Computed values

When zirconium sulfide (ZrS2) (P6_3/mmc, #194) is calculated with GFN1-xTB (tight binding) (remark: doubtful: it relaxed to a cell whose proportions differ from the given one's by over 8%), the theoretical band gap is 0.1 eV. Experimentally, ZrS2 (phase not stated) has a band gap of 1.68 eV (single crystal, 298 K, indirect, E perpendicular to c, optical transmission).

When Ti2Si2MoC5 (P3m1) (P3m1 order with 0% unlike pairs) is calculated with HSE06, the theoretical band gap is 0.0 eV.

We ran HSE06+D3(BJ) on C3H20N4O10 (Fmm2, #42) (at 3 GPa) and found that its theoretical band gap is 7.1 eV.

When Br6 Hf1 Hg3 Se2 (P2_1/c, #14) (+3.38% shear strain between [100] and [010]) is calculated with MS1, the theoretical band gap is 2.3 eV.

When RuPd2NiSi4 (Pm) (+1% uniaxial strain along [010], other dimensions held) is calculated with HSE06, the theoretical band gap is 0.0 eV.

When Cd2 Hg2 S3 Te1 (Pmmm, #47) is calculated with PBEsol, the theoretical band gap is 0.0 eV.

When gamma-TeO2 (-2% uniaxial strain along [001]) is calculated with rVV10 (remark: doubtful: it relaxed to a cell whose proportions differ from the given one's by over 8%), the theoretical band gap is 2.8 eV. Measurements on unstrained TeO2 (P41212) find a band gap of 3.58 eV (powder, 295 K, diffuse reflectance).

When magnesium mercury telluride (MgHg6Te7) (R3m, #160) is calculated with HSE06, the theoretical band gap is 0.2 eV.

When In2Al3As3Bi2 (Imm2) is calculated with SCAN, the theoretical band gap is 0.0 eV.

We ran r2SCAN on As3 Ga1 In5 Sb3 (Pmm2, #25) and found that its theoretical band gap is 0.0 eV.

We ran HSE06 on intermetallic Ti6NiAl (Pm-3, #200) (+1% biaxial strain in the (001) plane) and found that its theoretical band gap is 0.0 eV.

When H1 I2 Sc1 (R3m, #160) (+4.5% shear strain between [1-100] and [0001]) is calculated with HSE06+D3, the theoretical band gap is 2.9 eV.